First-principles data

Compound  Symmetry  Case  Functional  Remark  Result  expt.
TaS  P63/mmc  -  PBEsol  -  B_0 218 GPa  -
SiGe5N8  No. 6  +3.6% shear strain between [001] and [010]  MACE-MPA-0 (machine-learned potential)  -  strain energy E_s 3.369 meV atom⁻¹; shear stress τ 2.419 GPa  -
Ba3Be3As2PH3  R3  -  HSE06  -  lattice parameter a 7.057 Å; unit-cell parameter c 14.93 Å; mass per unit volume 4.818 g/cm³; nearest-neighbor distance averaged over all atoms 1.940 Å; shortest center-to-vertex distance in the H coordination polyhedron 1.452 Å; longest center-to-vertex distance in the H coordination polyhedron 1.452 Å  -
MoWCoNi2Si4  C2  C2 order with 100% unlike pairs  r²SCAN  -  mean atomic volume 13.9 Å3/atom  -
C7H3F2N  P21/m  at 1.5 GPa  rVV10  doubtful  m_h* (harmonic average over directions) 2.580 m_0  -
C6H8O4  No. 1  at 2 GPa  rVV10  -  m_h* (harmonic average over directions) 3.998 m_0  -
LiZn2GaS4  I-42m  -1.6% biaxial strain in the (100) plane  MACE-MPA-0+D3(BJ) (machine-learned potential)  -  mean atomic volume 19.3 Å3/atom  -
Pb2Te2Se  No. 63  -  PBEsol  -  theoretical E_gap 0.00 eV  -
Ag6Co  No. 148  -  PBEsol  -  single-crystal elastic constant C33 203.3 GPa; single-crystal elastic constant C44 32.80 GPa; largest atomic spin magnetic moment 1.760 Bohr magnetons; Poisson's ratio from the Hill-averaged bulk and shear moduli 0.360; polycrystalline longitudinal sound velocity 4.113 km s⁻¹; shear sound speed (polycrystalline) 1.923 km s⁻¹  -
NbRu3  No. 139  -  MS1  -  density of states N(E) averaged over approximately E_F ± 0.2 eV 0.992 states/eV per atom; average Fermi velocity 4.674 10⁵ m/s  -
Ni3Se4  No. 227  +1.5% biaxial strain in the (001) plane  HSE12s  -  mean atomic volume 17.3 Å3/atom  unstrained Ni3Se4 (C2/m): volume 16.79 Å³/atom (diffraction)
Ca2Ag2AlSn3  No. 8  at 0.5 GPa  r²SCAN  -  mean atomic volume 23.6 Å3/atom  -
Ti2N2O  No. 164  -  PBEsol  -  formation energy -1.83 eV atom⁻¹  -
orthorhombic GeS  -  -  vdW-DF2  -  electron effective mass m* 0.44 m_0  -
C4OS5  No. 7  -  HSE12s  -  theoretical E_gap 2.35 eV  -
LiPt2  Fd-3m  -  OFR2  -  formation energy -0.40 eV atom⁻¹  -
GaSb3S3Te3  No. 6  -1% uniaxial strain along [010]  r2SCAN+D3(BJ)  -  strain energy E_s 0.742 meV atom⁻¹; uniaxial stress (+ tensile, − compressive) -0.853 GPa  -
Mg4Pt2PdAg  No. 166  -  HISS  -  mean atomic volume 16.2 Å3/atom  -
Pt2Mo-type VNi2  No. 71  -  HSE06  -  density of states N(E) averaged over approximately E_F ± 0.2 eV 0.601 states/eV per atom; average Fermi velocity 5.011 10⁵ m/s  -
Ti2Ni12Si7  No. 147  -  r²SCAN  -  theoretical E_gap 0.00 eV  -
SrCaBi6  No. 65  Cmmm order  r²SCAN  -  density of states N(E) averaged over approximately E_F ± 0.4 eV 0.477 states/eV per atom  -
InBNP  C2/m  -  r²SCAN  -  electron effective mass m* 0.50 m_0  -
In3Al3Se2Te4  No. 8  +1% biaxial strain in the (001) plane  HSE06+D3  -  theoretical direct band gap 1.938 eV; strain energy E_s 0.869 meV atom⁻¹; ⟨σ_∥⟩ (tension positive) 0.418 GPa  -
RaP2O6  No. 162  on the lattice of RaAs2O6  HSE06+BSE  -  lowest direct exciton binding energy 0.603 eV; n(589 nm) with excitonic effects 1.827  -
GaIn3AlN5  No. 160  -2.25% uniaxial strain along [11-20]  HISS  -  theoretical direct band gap 1.781 eV  -
Bi2OS2  No. 129  at 4 GPa  r2SCAN+D3(BJ)  -  mean atomic volume 20.5 Å3/atom  -
InAl3STe5  No. 8  at 3 GPa  DD-r2SCANH  -  theoretical direct band gap 1.313 eV  -
wurtzite LiBr  -  at 4.5 GPa  GW (G0W0@PBE)  -  theoretical direct band gap 7.697 eV  LiBr (NaCl structure, Fm-3m) at ambient pressure: band gap 7.6 eV
Mn6Al2BC  No. 166  -  PET-OMat-S (machine-learned potential)  -  Voigt–Reuss–Hill shear modulus 92.77 GPa; Hill Young's modulus E_H 233.4 GPa; single-crystal elastic constant C11 276.2 GPa; single-crystal elastic constant C12 90.59 GPa; single-crystal elastic constant C13 113.9 GPa; single-crystal elastic constant C33 258.3 GPa  -
TiPd  No. 129  -  PBEsol  -  density of states N(E) averaged over approximately E_F ± 0.2 eV 1.023 states/eV per atom; average Fermi velocity 2.410 10⁵ m/s; Voigt–Reuss–Hill shear modulus 45.96 GPa; Hill Young's modulus E_H 125.8 GPa; single-crystal elastic constant C11 177.5 GPa; single-crystal elastic constant C12 159.2 GPa  -
Cd4Mg3ZnS2Te6  No. 8  -  r²SCAN  -  shortest center-to-vertex distance in the Mg coordination polyhedron 2.607 Å; longest center-to-vertex distance in the Mg coordination polyhedron 2.824 Å  -
Sc4SnGeSe2  No. 10  -  PBEsol  -  mean atomic volume 21.1 Å3/atom  -